optB86b-vdW run on ordered WSe₀.₂₅Te₁.₇₅ in Pm finished: density of states within about 0.4 eV of the Fermi energy = 0.289 states/eV per atom
DFT-LDA run on PtNiAl₂ in I4/mmm, neutral antisite Ni on the Al sublattice (site 2 of 2), 32-site supercell finished: density of states within about 0.4 eV of the Fermi energy = 0.461 states/eV per atom
DFT (PBE) run on C in Fd3̄m, substitutional P atom, substituted fraction x = 1/54 (remark: doubtful) finished: net spin magnetic moment per cell = 0.099 Bohr magnetons, largest local spin magnetic moment μ_spin = 0.005 Bohr magnetons
HSE06 hybrid DFT run on GeP in C2/m, 2D form, layer number N = 1 (remark: doubtful: the result may owe much to the strain of another method's geometry) finished: calculated energy gap = 2.1 eV [lab value: bulk GeP (C2/m): band gap = 0.9 eV]
DFT-LDA run on NbW₂(010) in Fmmm, 6.8 Å thick (remark: doubtful: it includes the strain energy of another functional's geometry) finished: surface energy = 3.5 J m⁻²
PET-OMat-S (machine-learned potential) run on GaAlN2 in P3m1, (11-20) surface, 4.7 Å film finished: surface energy = 2.0 J m⁻²
r2SCAN+D3(BJ) run on Li₉Bi₂Sb(001) in Immm, 21.0 Å thick finished: E_vac − E_CBM = 3.1 eV
DFT (PBE) run on ordered Ge₀.₅Sn₀.₅O₂ in P2₁/c, neutral Sn monovacancy, 36-site supercell finished: average outward movement of the atoms coordinating the defect site = 0.083 Å, max. displacement of host atoms = 0.303 Å